CaTa4O11 (P6322): calculated and measured properties

### Lattice constant a
| source | value | notes |
|---|---|---|
| lab | 6.213 Å | powder, Guinier X-ray diffraction |
| LDA | 6.15 Å | calculated |
| GGA-PBEsol | 6.203 Å | calculated |
| vdW-DF2 | 6.371 Å | calculated |
| r²SCAN | 6.22 Å | calculated |
| BLYP | 6.338 Å | calculated |
| GGA-PBE | 6.274 Å | calculated |
| PBE0 | 6.213 Å | calculated |
| BEEF-vdW | 6.292 Å | calculated |
| HSE | 6.213 Å | calculated |
| HSEsol | 6.168 Å | calculated |
| AM05 | 6.208 Å | calculated |
| r²SCAN0 | 6.187 Å | calculated |
| r²SCAN+D3 | 6.207 Å | calculated |
| r²SCAN+D4 | 6.212 Å | calculated |

### Density
| source | value | notes |
|---|---|---|
| lab | 7.6 g/cm³ | X-ray density |
| lab | 7.58 g/cm³ | directly measured density |
| lab | 7.54 g/cm³ | calciotantite |
| r²SCAN+U | 7.58 g/cm³ | calculated |
| r²SCAN+rVV10 | 7.63 g/cm³ | calculated |
| r²SCAN | 7.58 g/cm³ | calculated |
| r²SCANh | 7.63 g/cm³ | calculated |
| HSE | 7.61 g/cm³ | calculated |

### Band gap
| source | value | notes |
|---|---|---|
| lab | 4.4 eV | powder |
| lab | 4.5 eV | optical transmission |
| mBJ, on the r²SCAN structure | 5.06 eV | calculated |
| PBE0 | 5.90 eV | calculated |
| GW (G₀W₀@r²SCAN) | 5.47 eV | calculated |
| LDA | 3.62 eV | calculated |
| B3LYP | 5.37 eV | calculated |
| rVV10 | 3.57 eV | calculated |
| GGA-PBE | 3.59 eV | calculated |
| r²SCAN+D4 | 4.10 eV | calculated |
| optB88-vdW | 3.61 eV | calculated |
| r²SCAN | 4.09 eV | calculated |
| HSE | 5.15 eV | calculated |
| revPBE+D3 | 3.68 eV | calculated |
| r²SCAN+D3 | 4.11 eV | calculated |
| r²SCAN0 | 6.28 eV | calculated |

### Lattice constant c
| source | value | notes |
|---|---|---|
| lab | 12.22 Å | calciotantite |
| revPBE | 12.4 Å | calculated |
| r²SCANh | 12.26 Å | calculated |
| PBE0 | 12.27 Å | calculated |
| revTPSS | 12.35 Å | calculated |
| SCAN | 12.24 Å | calculated |
| PBE+D3 | 12.32 Å | calculated |
| r²SCAN+rVV10 | 12.27 Å | calculated |
| LDA | 12.23 Å | calculated |
| B3LYP | 12.33 Å | calculated |
| r²SCAN | 12.29 Å | calculated |
| HSE | 12.27 Å | calculated |
| vdW-DF3-opt2 | 12.33 Å | calculated |
| GGA-PBE | 12.37 Å | calculated |
| GGA-PBEsol | 12.29 Å | calculated |

### Static dielectric constant
| source | value | notes |
|---|---|---|
| lab | 30 | in the basal plane, LCR meter |
| lab | 52.3 | along c, LCR meter |
| r²SCAN+D4 | 36.8 | calculated |
| HSEsol | 32.4 | calculated |
| r²SCAN+rVV10 | 35.8 | calculated |
| r²SCAN0 | 33 | calculated |
| LDA | 33 | calculated |
| HSE | 36.6 | calculated |
| r²SCAN | 37.6 | calculated |
| RPBE | 57 | calculated |
| HSE06+D3 | 33.4 | calculated |
| GGA-PBEsol | 37.6 | calculated |
| BLYP | 51.3 | calculated |
| PBE+D3 | 41.7 | calculated |
| GGA-PBE | 45.4 | calculated |
| PBE0 | 36.5 | calculated |

### Volume
| source | value | notes |
|---|---|---|
| lab | 12.81 Å³/atom | diffraction |
| lab | 12.84 Å³/atom | diffraction |
| revTPSS | 12.98 Å³/atom | calculated |
| r²SCAN+D4 | 12.81 Å³/atom | calculated |
| BEEF-vdW | 13.25 Å³/atom | calculated |
| optB86b-vdW | 12.96 Å³/atom | calculated |
| MS2 | 12.81 Å³/atom | calculated |
| r²SCAN | 12.87 Å³/atom | calculated |
| GGA-PBEsol | 12.81 Å³/atom | calculated |
| vdW-DF2 | 13.73 Å³/atom | calculated |
| PBE0 | 12.82 Å³/atom | calculated |
| HSE | 12.82 Å³/atom | calculated |
| GGA-PBE | 13.17 Å³/atom | calculated |
| vdW-DF-cx | 12.86 Å³/atom | calculated |
| LDA | 12.51 Å³/atom | calculated |
| revPBE | 13.37 Å³/atom | calculated |